Simulation summary

## TiMnRu2 (space group P4/mmm)
DFT-r2SCAN results
net magnetization: 0.82 μB/atom

## Ba3RhAu (space group P21/m)
DFT-r2SCAN results
zz component of the Rh electric-field-gradient tensor in its principal axis system: 3.73 ×10²¹ V/m²
rhodium electric field gradient (EFG) asymmetry parameter: 0.94

## Ir2VTa5 (space group P-4m2)
DFT-r2SCAN results
minimum Ta–V interatomic distance: 2.52 angstrom
minimum Ta–Ta interatomic distance: 2.55 angstrom
minimum Ta–Ir interatomic distance: 2.81 angstrom

## C12H9NO3 (space group P-1)
r²SCAN+rVV10 results
average Bader volume per C atom: 10.9 Å^3
average Bader volume per H atom: 5.8 Å^3
average Bader volume per O atom: 16.1 Å^3
average Bader volume per N atom: 6.7 Å^3

## C19H17NaO19Zn3 (space group P1)
r²SCAN + SOC results
valence-band spin splitting Δv: 0.00 meV
SOC-induced conduction-band spin splitting: 0.00 meV

## K2CeScS4 (space group P2/m)
r²SCAN+rVV10 results
m(Ce): 0.98 Bohr magnetons

## TiCrAgS4 (space group P2)
DFT-r2SCAN results
modulus of rigidity (G): 22.1 GPa
Young's modulus E: 58.9 GPa
lateral contraction ratio ν: 0.33
crystal density: 4.16 g/cm3
hydrostatic bulk modulus: 54.5 GPa
A^U: 4.2

## C12H8CdN8S2 (space group P-1)
r²SCAN+rVV10 results
minimum C–H interatomic distance: 1.08 angstrom
minimum C–N interatomic distance: 1.17 angstrom
minimum C–C interatomic distance: 1.39 angstrom
minimum C–S interatomic distance: 1.63 angstrom
minimum Cd–N interatomic distance: 2.24 angstrom

## BaAuSe2O6 (space group C2/c)
DFT-r2SCAN results
single-crystal elastic constant C44: 21.9 GPa
single-crystal elastic constant C55: 12.8 GPa
single-crystal elastic constant C66: 6.3 GPa
single-crystal elastic constant C15: -1.2 GPa
single-crystal elastic constant C25: -6.2 GPa
single-crystal elastic constant C35: -5.8 GPa

## Bi3Mg2Sb3O14 (space group R-3m)
r²SCAN shifted to the HSE06 gap + SOC results
refractive index n (λ → ∞): 2.19
high-frequency dielectric constant: 4.78
589 nm refractive index: 2.27
birefringence in the long-wavelength limit: 0.013
birefringence at 589 nm: 0.020
νd: 20

## CaCeReH6 (space group F-43m)
DFT-r2SCAN results
minimum Re–H interatomic distance: 1.77 angstrom
minimum Ca–H interatomic distance: 2.60 angstrom
minimum Ce–H interatomic distance: 2.60 angstrom

## ZnBa2 (space group I4/mmm)
r²SCAN+rVV10 results
maximum ρλ over the transport axes: 23.4 ×10⁻¹⁶ Ω m²

## InNb4Hf (space group Cmmm)
DFT-r2SCAN results
single-crystal elastic constant C44: 48.7 GPa
single-crystal elastic constant C55: 53.4 GPa
single-crystal elastic constant C66: 66.5 GPa

## CaNi2As2 (space group P4/nmm)
DFT-HSE06 results
calculated electronic band gap: 0.00 eV
experimental value: CaNi2As2 (I4/mmm): band gap = 0 eV (a metal, no gap)

## Mn2AcLiH8 (space group R-3)
DFT-HSE06 results
calculated electronic band gap: 2.32 eV

## RhBaKO3 (space group C2/m)
r²SCAN shifted to the HSE06 gap results
calculated E_onset − Eg: 0.34 eV
direct absorption onset at α = 10 μm⁻¹: 2.92 eV
α_dir(589 nm): 0.21 per μm
ideal solar cell efficiency for a 0.5 μm thick absorber with direct absorption only: 12.4 %

## SnPt9Mn2 (space group P4/mmm)
DFT-r2SCAN results
V/N: 15.4 Å3/atom

## In4Mg2ScSr (space group R-3m)
DFT-r2SCAN results
partial DOS of Sr 4d states at EF per eV and Sr atom: 0.43
partial DOS of Sc 3d states at EF per eV and Sc atom: 0.98
partial DOS of In 5s states at EF per eV and In atom: 0.045
partial DOS of In 5p states at EF per eV and In atom: 0.38

## Ca5Si2N6 (space group C2/c)
r²SCAN + SOC results
valence-band spin splitting Δv: 0.00 meV
linear-in-k valence-band spin-splitting parameter: 0.00 eV Å
SOC-induced conduction-band spin splitting: 0.00 meV
conduction-band spin-splitting constant α: 0.00 eV Å

## Ir5TiMg2B2 (space group P4/mbm)
DFT-r2SCAN results
absolute value of eQV_zz/h at the titanium nucleus: 13.4 MHz
max. NQR freq. (Ti): 2.87 MHz
zz component of the B electric-field-gradient tensor in its principal axis system: 0.21 ×10²¹ V/m²
boron electric field gradient (EFG) asymmetry parameter: 0.69
absolute value of eQV_zz/h at the boron nucleus: 0.209 MHz
max. NQR freq. (B): 0.112 MHz

## LiSrNpO5 (space group C2/c)
r²SCAN shifted to the HSE06 gap + SOC results
refractive index n (λ → ∞): 1.98
high-frequency dielectric constant: 3.91
589 nm refractive index: 2.05
birefringence in the long-wavelength limit: 0.053
birefringence at 589 nm: 0.029
νd: 16

## La2Co7 (space group R-3m)
DFT-r2SCAN results
Drude plasma frequency: 2.30 eV
root mean square (RMS) electron velocity on the Fermi surface: 1.87 ×10⁵ m/s
ρλ: 22.0 ×10⁻¹⁶ Ω m²
lowest plasma frequency ωp: 1.65 eV
largest principal value of ωp: 2.56 eV
product of resistivity and electron mean free path along the most favourable axis: 17.7 ×10⁻¹⁶ Ω m²

## AlSO4F (space group C2/c)
DFT-r2SCAN results
single-crystal elastic constant C44: 37.3 GPa
single-crystal elastic constant C55: 95.0 GPa
single-crystal elastic constant C66: 57.8 GPa
single-crystal elastic constant C15: 20.8 GPa
single-crystal elastic constant C25: 12.1 GPa
single-crystal elastic constant C35: -4.1 GPa

## Pd8Sn2Sb (space group C2/m)
DFT-r2SCAN results
5s orbital population per Sb atom (occupied states): 1.5
centre of gravity of the occupied Sb 5s states with respect to the Fermi energy: -10.33 eV
5p orbital population per Sb atom (occupied states): 3.2
centre of gravity of the occupied Sb 5p states with respect to the Fermi energy: -4.47 eV

## Zr5HfC5 (space group C2/m)
DFT-r2SCAN results
average Bader volume per Hf atom: 11.5 Å^3
average Bader volume per Zr atom: 14.0 Å^3
average Bader volume per C atom: 14.8 Å^3

## Pt4CaSb2 (space group P42/mnm)
DFT-r2SCAN results
average Bader volume per Ca atom: 13.9 Å^3
average Bader volume per Pt atom: 20.9 Å^3
average Bader volume per Sb atom: 20.0 Å^3

## C5H5NICl (space group P-1)
r²SCAN+rVV10 results
electron effective mass: 4.10 m_e

## CrMn3O8 (space group P63mc)
r²SCAN+U results
minimum Cr–O interatomic distance: 1.88 angstrom
minimum Mn–O interatomic distance: 1.89 angstrom

## SnPd8Si2 (space group C2/m)
DFT-r2SCAN results
N(EF) with SOC: 0.35 per eV per atom

## Pd2YB2C (space group I4/mmm)
DFT-r2SCAN results
zz component of the C electric-field-gradient tensor in its principal axis system: -2.94 ×10²¹ V/m²
carbon electric field gradient (EFG) asymmetry parameter: 0.00

## Ti3IrS6 (space group R-3)
DFT-r2SCAN results
λ at the reflectance dip: 490 nm
reflectance at the dip minimum: 31 %

## Tl4BrCl3 (space group Pmmm)
r²SCAN+rVV10 results
band center ε_3p − E_VBM of occupied Cl states: -2.08 eV